First-principles data

When LiAcS2 in R-3m is calculated with r2SCAN meta-GGA, the electronic permittivity by r2SCAN is 5.03.
We ran r2SCAN meta-GGA on KSrCd4 in Imm2 and found that its formation energy is -0.22 eV/atom.
When LiRhIn2 in Fm-3m is calculated with r2SCAN meta-GGA, the density is 8.35 g/cm³, the cohesive energy is 3.45 eV/atom and the states at Fermi level is 0.35 per eV per atom.
We ran DFT (PBE) on BeCO3 in R-3c (no spin) and found that its volume is 7.3 Å³/atom.
We ran a test of r2SCAN+U's magnetic order (no splitting calculated) on 2H-barium manganese trioxide in P6_3/mmc and found that its mean altermagnetic splitting in HSE06 is 0.000 eV.
We ran r2SCAN meta-GGA on GdSbTe in P4/nmm and found that its net magnetic moment is 0.00 μB/atom.
When Eu2ZnN2 in I4/mmm is calculated with r2SCAN meta-GGA, the largest atomic moment is 6.45 μB, the magnetisation is 1.93 T, the size of the spin polarisation at Fermi level is 92 % and the lead of parallel spins over the best other order is 48 meV per magnetic atom.
When K4MgZnSn2 in Pmma is calculated with HSE06 hybrid DFT, the theoretical least direct gap is 0.53 eV.
When double perovskite barium iron molybdenum oxide is calculated with DFT (PBE), the net magnetic moment is 0.40 μB/atom. Experimentally, it has a saturation moment per atom of 0.37 μB (polycrystal, 8 K, SQUID magnetometry).
When YbBi2O4Cl in P4/mmm is calculated with r2SCAN meta-GGA, the theoretical least direct gap is 0.96 eV.
When Cs2NiSnCl6 in R-3m is calculated with r2SCAN+rVV10, the largest atomic moment is 1.61 μB, the magnetisation is 0.00 T and the lead of parallel spins over the best other order is -12 meV per magnetic atom.
When Li2ZnO2 in I4_1/acd is calculated with HSE06 hybrid DFT, the theoretical band gap is 3.44 eV.